compound & symmetry & system & theory & remark & computed E$_g$^dir [eV] & experiment \\
\hline
monoclinic MgO$_2$Zn & Cm, #8 & - & HSE06@PBE & - & 3.717 & MgO2Zn (alloy, P63mc): band gap = 4.5 eV (film) \\
cubic FLaO & F$\bar{4}$3m, #216 & - & HSE06@PBE & - & 7.231 & - \\
monoclinic O$_3$SnZn & C2/m, #12 & (001) surface plane, film 12.0 angstroms in thickness & HSE06@PBE & - & 3.062 & bulk O3SnZn (R-3): band gap = 3.7 eV (powder, optical absorption) \\
monoclinic HfS$_3$ & P2$_1$/m, #11 & free-standing 2D crystal, 1-layer slab & DFT-PBEsol & - & 1.030 & HfS3 (monoclinic ZrSe3-type, P21/m): smallest direct gap = 2.3 eV (nanostructure, UV-vis-NIR absorption) \\
beta-Ge3N4 & P63/m & - & HSE06@PBE & - & 3.717 & - \\
SnGeSi & Cm & (010) surface, 8.4 Å film, hydrogen-capped & DFT-PBE & - & 1.283 & - \\
hexagonal CdTe & - & (11$\bar{2}$0) surface plane, film 13.8 angstroms in thickness & HSE06@PBE & - & 2.074 & CdTe (P63mc): band gap = 1.47 eV (film, UV-Vis absorption) \\
rhombohedral As$_2$BGa & R3m, #160 & (11$\bar{2}$0) surface plane, film 14.9 angstroms in thickness & DFT-PBE & doubtful: the gap is so narrow that the bands may be crossed or inverted & 0.507 & - \\
CdAs & Pbca & (010) surface, 11.7 Å film & DFT-PBE & - & 0.577 & - \\
LaSiGeTaO$_{8}$ & I$\bar{4}$m2, #119 & (100) slab, 6.9 Å thick & HSE06@PBE & - & 4.891 & - \\
hexagonal SiSn & P$\bar{6}$m2, #187 & (0001) surface plane, slab thickness 13.9 Å, H-passivated & HSE06@PBE & - & 0.820 & - \\
monoclinic GeSi & Cm, #8 & - & PBE0@PBE & - & 2.224 & - \\
orthorhombic CuN$_3$Si$_2$ & Cmc2$_1$, #36 & - & DFT-PBEsol & - & 2.697 & - \\
trigonal MoSSe & P3m1, #156 & free-standing 2D crystal, 3 layers thick & r2SCAN+rVV10 & - & 1.647 & - \\
YAlN2 & P3m1 & - & DFT-PBEsol & - & 2.396 & - \\
tetragonal CdMg$_4$S$_5$ & I$\bar{4}$m2, #119 & (100) surface plane, film 4.0 angstroms in thickness & HSE03 & - & 3.715 & - \\